Calculated properties

Sr-åkermanite (Sr₂MgSi₂O₇) in #113 by BLYP -> length of lattice vector a 8.142 Å, lattice constant c 5.274 Å; vs expt.: a = 8.011, c = 5.164 Å (295 K, powder XRD)
Pd2TiIn in Fm-3m by vdW-DF3-opt2 -> length of lattice vector a 6.400 Å; vs expt.: a = 6.365 Å
rhombohedral K₃B₆O₁₀Br in #160 by r2SCAN0 -> length of lattice vector a 10.063 Å, lattice constant c 8.826 Å; vs expt.: a = 10.125, c = 8.869 Å (296 K, diffraction)
tetragonal BaCuTeF in #129 by DFT-PBEsol -> length of lattice vector a 4.362 Å, lattice constant c 9.274 Å; vs expt.: a = 4.43, c = 9.371 Å (cell quoted from ICSD entry 245624)
IrSb3 in Im-3 by AM05 -> length of lattice vector a 9.268 Å; vs expt.: a = 9.253 Å (skutterudite, 298 K)
columbite CaNb₂O₆ by r2SCAN0 -> length of lattice vector a 14.937 Å, cell length b 5.746 Å, lattice constant c 5.189 Å; vs expt.: a = 14.926, b = 5.752, c = 5.204 Å (diffraction, on the paper's own axes)
orthorhombic cesium gadolinium zinc telluride (CsGdZnTe₃) in #63 by rev-vdW-DF2 -> length of lattice vector a 4.417 Å, cell length b 16.691 Å, lattice constant c 11.706 Å; vs expt.: a = 4.416, b = 16.715, c = 11.699 Å (153 K, X-ray diffraction, on the paper's own axes)
UAs2 in P4/nmm by rVV10 -> length of lattice vector a 4.033 Å, lattice constant c 8.263 Å; vs expt.: a = 3.962, c = 8.134 Å
rhombohedral Y-Fe compound YFe₃ in #166 by optB86b-vdW -> length of lattice vector a 5.029 Å, lattice constant c 24.005 Å; vs expt.: a = 5.133, c = 24.6 Å (PuNi3 type)
orthorhombic CsNbB₂O₆ in #31 by AM05 -> length of lattice vector a 7.593 Å, cell length b 4.022 Å, lattice constant c 9.806 Å; vs expt.: a = 7.527, b = 3.988, c = 9.717 Å (diffraction, on the paper's own axes)
orthorhombic CsPbBr₃ in #62 by revTPSS -> length of lattice vector a 8.504 Å, cell length b 11.830 Å, lattice constant c 8.164 Å; vs expt.: a = 5.874 Å (perovskite, on the paper's own axes)
tetragonal La₄InSbS₉ in #92 by r2SCAN+D4 -> length of lattice vector a 10.304 Å, lattice constant c 28.327 Å; vs expt.: a = 10.273, c = 28.312 Å (293 K, diffraction)
cubic La2O3 in Ia-3 by revPBE -> length of lattice vector a 11.476 Å; vs expt.: a = 11.329 Å (cubic, powder, 298 K, minority phase in V-Fe-Ti-Cr-La alloy, 3 at% La, XRD Rietveld refinement)
hexagonal Rh-Pb compound RhPb in #191 by vdW-DF3-opt2 -> length of lattice vector a 5.710 Å, lattice constant c 4.482 Å; vs expt.: a = 5.678, c = 4.428 Å (CoSn type, X-ray diffraction)
tetragonal sodium indium telluride (NaInTe₂) in #140 by DFT-PBEsol -> length of lattice vector a 8.217 Å, lattice constant c 7.129 Å; vs expt.: a = 8.33, c = 7.27 Å (diffraction)
hexagonal zirconium germanide (Zr₅Ge₃) in #193 by r2SCAN+D4 -> length of lattice vector a 8.068 Å, lattice constant c 5.606 Å; vs expt.: a = 7.99 Å (Mn5Si3 type, at 31.2% Ge)
C49 ZrSi₂ by DFT-PBE -> length of lattice vector a 3.703 Å, cell length b 14.795 Å, lattice constant c 3.679 Å; vs expt.: a = 3.698, b = 14.761, c = 3.665 Å (X-ray powder diffraction, on the paper's own axes)
hexagonal CaZnOS in #186 by PBE+D3 -> length of lattice vector a 3.735 Å, lattice constant c 11.313 Å; vs expt.: a = 3.757 Å (hexagonal)
hexagonal Nb-Co compound NbCo₃ in #186 by r2SCAN+D3 -> length of lattice vector a 4.693 Å, lattice constant c 15.532 Å
Sr2YTaO6 in P21/c by B3LYP -> length of lattice vector a 5.842 Å, cell length b 5.930 Å, lattice constant c 10.140 Å, unit-cell angle β 125.01 °
rhombohedral platinum telluride (PtTe) in #166 by BLYP -> length of lattice vector a 4.075 Å, lattice constant c 22.461 Å; vs expt.: a = 3.961, c = 19.815 Å (ZrCl-type rhombohedral, 200 K, hexagonal setting, single crystal x-ray diffraction)
C15 LuFe₂ in #227 by OFR2 -> length of lattice vector a 7.049 Å; vs expt.: a = 7.217 Å
chalcopyrite CuGaTe₂ in #122 by DFT-r2SCAN -> length of lattice vector a 6.032 Å, lattice constant c 12.018 Å; vs expt.: a = 6.013, c = 11.92 Å (chalcopyrite)
MoI2 in Cmce by r2SCAN+U+rVV10 -> length of lattice vector a 15.809 Å, cell length b 12.660 Å, lattice constant c 12.659 Å; vs expt.: a = 15.803, b = 12.562, c = 12.562 Å (diffraction, on the paper's own axes)